DFT results

Within GGA-PBEsol, Co5W [#189] is found to have a volume of 10.9 Å³/atom.
Zn2AuZr [#225] was studied in GGA-PBEsol, where its volume equals 16.1 Å³/atom.
TiPtS2Se2 [P-3m1] (at 3 GPa) was studied in rVV10, where its volume equals 19.7 Å³/atom.
Within HSE, NiNbGe [#139] is found to have a volume of 14.1 Å³/atom.
Nb2CSi [#44] was studied in HSE03, where its volume equals 13.0 Å³/atom.
Within PET-MAD-S 1.6 (machine-learned potential), SbSO [#139] (+1% uniaxial strain along [110]) is found to have a volume of 17.6 Å³/atom.
Within PBEsol+D4, Ca3SeC3 [#65] is found to have a volume of 20.3 Å³/atom.
Within GGA-PBEsol, InPd [#221] (+1.5% uniaxial strain along [111]) is found to have a volume of 17.2 Å³/atom.
Within LDA, ZrSrN2 [#166] is found to have a volume of 13.9 Å³/atom.
Measurements on In2S3 (R-3c) find a volume of 21.83 Å³/atom (diffraction). Within LDA, indium(III) sulfide (In2S3) [#109] is found to have a volume of 28.4 Å³/atom.
Zn2AuHf [#216] was studied in r²SCAN, where its volume equals 16.6 Å³/atom.
Within GGA-PBEsol, MgLaNi2As2 [P-3m1] is found to have a volume of 16.9 Å³/atom.